Computed values

[SevenNet-l3i5 (machine-learned potential)] hexagonal NaLiS2 in #194: C44 = 7.81 GPa, polycrystalline Poisson's ratio ν (Hill average) = 0.402
[DFT (PBEsol)] beta′-ZnAg in Pm-3m: C44 = 67.23 GPa, polycrystalline Poisson's ratio ν (Hill average) = 0.387 [lab value: C44 54.8 GPa (ultrasonic pulse-echo data of Matsuo 1980)]
[MACE-MPA-0 (machine-learned potential)] tetragonal Na2TaNbO6 in #83: C44 = 80.42 GPa
[PET-MAD-S 1.6 (machine-learned potential)] tetragonal ZnGaAl in #99 (remark: doubtful: it relaxed to a cell whose proportions differ from the given one's by over 8%): C44 = 16.59 GPa, polycrystalline Poisson's ratio ν (Hill average) = 0.375, polycrystalline longitudinal sound velocity = 4.150 km s⁻¹, polycrystalline transverse sound velocity = 1.856 km s⁻¹, θ_D from the mean sound velocity = 242.4 K
[PBE+D3(BJ)] trigonal GeSSe in #156: C44 = 11.24 GPa
[DFT (PBE)] Rh in Fm-3m: C44 = 185.9 GPa, polycrystalline Poisson's ratio ν (Hill average) = 0.251, polycrystalline longitudinal sound velocity = 6.173 km s⁻¹, polycrystalline transverse sound velocity = 3.562 km s⁻¹, θ_D from the mean sound velocity = 487.9 K [lab value: C44 184 GPa (single crystal), Poisson's ratio 0.27, longitudinal speed of sound 6190 m/s (fcc, 293 K), transverse speed of sound 3.64 km/s (polycrystal), Debye temperature 480 K (0 K)]
[EAM (force field)] rhombohedral CuCoNi2 in #166: C44 = 64.12 GPa, polycrystalline Poisson's ratio ν (Hill average) = 0.299, polycrystalline longitudinal sound velocity = 5.402 km s⁻¹, polycrystalline transverse sound velocity = 2.892 km s⁻¹, θ_D from the mean sound velocity = 430.1 K
[Stillinger-Weber (force field)] trigonal Zn8S5Se3 in #156: C44 = 28.06 GPa, polycrystalline Poisson's ratio ν (Hill average) = 0.339, polycrystalline longitudinal sound velocity = 5.225 km s⁻¹, polycrystalline transverse sound velocity = 2.580 km s⁻¹, θ_D from the mean sound velocity = 312.7 K
[DFT (r2SCAN)] cubic Ag in #225: C44 = 45.24 GPa, polycrystalline Poisson's ratio ν (Hill average) = 0.369, polycrystalline longitudinal sound velocity = 3.712 km s⁻¹, polycrystalline transverse sound velocity = 1.690 km s⁻¹, θ_D from the mean sound velocity = 219.3 K [lab value: C44 46.1 GPa, Poisson's ratio 0.37 (fcc, 298 K), longitudinal speed of sound 3.78 km/s, transverse speed of sound 1.61 km/s (polycrystal, 295 K), Debye temperature 215 K (representative value)]
[PET-OMAD-S (machine-learned potential)] CsKCl2 in R-3m, at 2 GPa: C44 = 19.22 GPa, polycrystalline Poisson's ratio ν (Hill average) = 0.339, polycrystalline longitudinal sound velocity = 3.448 km s⁻¹, polycrystalline transverse sound velocity = 1.704 km s⁻¹, θ_D from the mean sound velocity = 179.5 K
[SevenNet-0 (machine-learned potential)] tetragonal BeZnS2 in #122: C44 = 50.93 GPa, polycrystalline Poisson's ratio ν (Hill average) = 0.284, polycrystalline longitudinal sound velocity = 6.153 km s⁻¹, polycrystalline transverse sound velocity = 3.382 km s⁻¹, θ_D from the mean sound velocity = 435.4 K
[SevenNet-0 (machine-learned potential)] HfVO4 in R-3m: C44 = 128.3 GPa, polycrystalline Poisson's ratio ν (Hill average) = 0.354, polycrystalline longitudinal sound velocity = 6.717 km s⁻¹, polycrystalline transverse sound velocity = 3.189 km s⁻¹, θ_D from the mean sound velocity = 495.4 K
[PET-OMat-S (machine-learned potential)] HfN in P63/mmc: C44 = 118.7 GPa, polycrystalline Poisson's ratio ν (Hill average) = 0.248, polycrystalline longitudinal sound velocity = 5.625 km s⁻¹, polycrystalline transverse sound velocity = 3.256 km s⁻¹, θ_D from the mean sound velocity = 473.7 K [lab value: HfN (B1, Fm-3m): Debye temperature 421 K (calorimetric, computed per mole of metal atoms, not per mole of all atoms, low-temperature specific heat); HfN (cubic, Fm-3m): Poisson's ratio 0.25]
[SevenNet-l3i5 (machine-learned potential)] rhombohedral ScGaO3 in #155: C44 = 66.63 GPa, polycrystalline Poisson's ratio ν (Hill average) = 0.319, polycrystalline longitudinal sound velocity = 7.566 km s⁻¹, polycrystalline transverse sound velocity = 3.899 km s⁻¹, θ_D from the mean sound velocity = 584.1 K
[SevenNet-0+D3(BJ) (machine-learned potential)] ferroelectric LiNbO3 in #161: C44 = 45.99 GPa, polycrystalline Poisson's ratio ν (Hill average) = 0.291, polycrystalline longitudinal sound velocity = 6.125 km s⁻¹, polycrystalline transverse sound velocity = 3.325 km s⁻¹, θ_D from the mean sound velocity = 500.3 K [lab value: C44 59.5 GPa (single crystal, constant electric field), Poisson's ratio 0.25, longitudinal speed of sound 6570 m/s, transverse speed of sound 3.777 km/s (trigonal, single crystal, 293 K, Hill average of single-crystal constants, adiabatic, resonance), Debye temperature 583 K (4 to 10 K, calorimetric, niobium-rich crystal, heat capacity)]
[DFT (PBE)] cubic MgAg2Cd in #225: C44 = 48.57 GPa, polycrystalline Poisson's ratio ν (Hill average) = 0.366
[PET-OMat-S (machine-learned potential)] tetragonal HfTi3NbN5 in #107: C44 = 108.9 GPa, polycrystalline Poisson's ratio ν (Hill average) = 0.280, polycrystalline longitudinal sound velocity = 7.685 km s⁻¹, polycrystalline transverse sound velocity = 4.247 km s⁻¹, θ_D from the mean sound velocity = 644.9 K
[SevenNet-0 (machine-learned potential)] rhombohedral Ga2Al3As4Bi in #160: C44 = 20.81 GPa
[GFN1-xTB (tight binding)] B4N3P in P-6m2 (remark: doubtful: it relaxed to a cell whose proportions differ from the given one's by over 8%): C44 = 2.76 GPa
[PET-OMat-S (machine-learned potential)] tetragonal Fe2Pt3Ni3 in #99: C44 = 119.8 GPa, polycrystalline Poisson's ratio ν (Hill average) = 0.243, polycrystalline longitudinal sound velocity = 4.372 km s⁻¹, polycrystalline transverse sound velocity = 2.548 km s⁻¹, θ_D from the mean sound velocity = 357.5 K
[MACE-MPA-0 (machine-learned potential)] trigonal HfZr3Cr2N6 in #164: C44 = 78.11 GPa, polycrystalline Poisson's ratio ν (Hill average) = 0.273, polycrystalline longitudinal sound velocity = 6.667 km s⁻¹, polycrystalline transverse sound velocity = 3.723 km s⁻¹, θ_D from the mean sound velocity = 548.9 K
[EAM (force field)] hexagonal Ni3Pd in #187: C44 = 42.23 GPa, polycrystalline Poisson's ratio ν (Hill average) = 0.327, polycrystalline longitudinal sound velocity = 4.710 km s⁻¹, polycrystalline transverse sound velocity = 2.386 km s⁻¹, θ_D from the mean sound velocity = 346.5 K
[MACE-MPA-0 (machine-learned potential)] tetragonal Hf2Zr3N5 in #139: C44 = 102.3 GPa, polycrystalline Poisson's ratio ν (Hill average) = 0.292, polycrystalline longitudinal sound velocity = 6.663 km s⁻¹, polycrystalline transverse sound velocity = 3.612 km s⁻¹, θ_D from the mean sound velocity = 524.0 K
[CHGNet 0.3.0 (machine-learned potential)] MgCd2CoO4 in R3m (remark: not the ground state): C44 = 16.76 GPa, polycrystalline Poisson's ratio ν (Hill average) = 0.384, polycrystalline longitudinal sound velocity = 4.703 km s⁻¹, polycrystalline transverse sound velocity = 2.044 km s⁻¹, θ_D from the mean sound velocity = 281.6 K
[PET-OMat-S (machine-learned potential)] cubic Ni3AgN in #221: C44 = 54.91 GPa, largest normal-mode wavenumber at the simulation cell's Brillouin-zone center = 539.4 1/cm, polycrystalline Poisson's ratio ν (Hill average) = 0.347, polycrystalline longitudinal sound velocity = 5.519 km s⁻¹, polycrystalline transverse sound velocity = 2.668 km s⁻¹, θ_D from the mean sound velocity = 399.7 K
[PBE+D3] cubic BaHg in #221: C44 = 17.90 GPa, polycrystalline Poisson's ratio ν (Hill average) = 0.257, polycrystalline longitudinal sound velocity = 2.406 km s⁻¹, polycrystalline transverse sound velocity = 1.377 km s⁻¹, θ_D from the mean sound velocity = 138.1 K
[MACE-MPA-0 (machine-learned potential)] tetragonal HfNbO4 in #123: C44 = 48.69 GPa, polycrystalline Poisson's ratio ν (Hill average) = 0.347, polycrystalline longitudinal sound velocity = 6.786 km s⁻¹, polycrystalline transverse sound velocity = 3.283 km s⁻¹, θ_D from the mean sound velocity = 497.4 K
[PET-OMat-S (machine-learned potential)] hexagonal FeNi9 in #187: C44 = 59.35 GPa
[SevenNet-l3i5 (machine-learned potential)] Hg2Cd4Se5Te in P3m1: C44 = 10.78 GPa, polycrystalline Poisson's ratio ν (Hill average) = 0.367, polycrystalline longitudinal sound velocity = 3.073 km s⁻¹, polycrystalline transverse sound velocity = 1.409 km s⁻¹, θ_D from the mean sound velocity = 150.0 K
[PET-MAD-S 1.6 (machine-learned potential)] LaYPt4Si4 in P4mm: C44 = 56.63 GPa
[DFT (PBEsol)] face-centered cubic Ru: C44 = 277.3 GPa, polycrystalline Poisson's ratio ν (Hill average) = 0.247, polycrystalline longitudinal sound velocity = 7.051 km s⁻¹, polycrystalline transverse sound velocity = 4.087 km s⁻¹, θ_D from the mean sound velocity = 569.0 K [lab value: Ru (A3, P63/mmc): Debye temperature 580 K; Ru (P63/mmc): longitudinal speed of sound 6530 m/s, transverse speed of sound 3668 m/s (polycrystal, 293 K); Ru (hcp, P63/mmc): Poisson's ratio 0.25 (298 K, annealed)]
[DFT (PBE)] tetragonal TaTe4 in #124: C44 = 12.15 GPa, polycrystalline Poisson's ratio ν (Hill average) = 0.246, polycrystalline longitudinal sound velocity = 2.821 km s⁻¹, polycrystalline transverse sound velocity = 1.637 km s⁻¹, θ_D from the mean sound velocity = 173.0 K